[BEEF-vdW] rhombohedral KTe₃O₆F (R3̄, rhombohedral), neutral native O interstitial, 44-atom cell: calculated largest gap near E_F = 2.581 eV, calculated E_LUMO − E_HOMO = 2.581 eV
[HSEsol] monoclinic Ti₂ZrCaO₇ (C2, monoclinic), N at the O position (site 3 of 4), 1 in 21 (remark: doubtful): calculated largest gap near E_F = 2.322 eV
[r2SCAN0+SOC] C40 chromium disilicide, Te at the Cr position, 4.17% Te (remark: doubtful): calculated largest gap near E_F = 1.276 eV, calculated E_LUMO − E_HOMO = 1.276 eV [expt.: undoped CrSi2 (hexagonal C40, P6222): band gap = 0.4 eV (quoted from earlier experiments)]
[HISS] Na4AgI5 (R-3m), neutral I vacancy (site 2 of 3), 30-atom cell: calculated largest gap near E_F = 2.841 eV, calculated E_LUMO − E_HOMO = 0.302 eV, M_tot per cell = 1 μB, highest spin moment of any atom = 0.033 μB
[hybrid DFT (HSE06)] Sc2Ga3AlN6 (P2/m), neutral Sc vacancy, 24-atom cell: calculated largest gap near E_F = 1.407 eV, calculated E_LUMO − E_HOMO = 0.000 eV
[HISS] trigonal Zn₃HgSe₃Te (P3m1, trigonal), neutral Se vacancy (site 3 of 3), 32-atom cell: calculated largest gap near E_F = 0.634 eV, calculated E_LUMO − E_HOMO = 0.634 eV
[DD-r2SCANH] trigonal Ga₃Pb₃Ge₂SbO₁₄ (P321, trigonal), neutral Ga vacancy, 46-atom cell: calculated largest gap near E_F = 2.159 eV, calculated E_LUMO − E_HOMO = 2.005 eV, M_tot per cell = 1 μB, highest spin moment of any atom = 0.252 μB
[optB88-vdW] cubic ZnHg₃S₄ (P4̄3m, cubic), neutral Zn vacancy, 32-atom cell: calculated largest gap near E_F = 0.250 eV, calculated E_LUMO − E_HOMO = 0.000 eV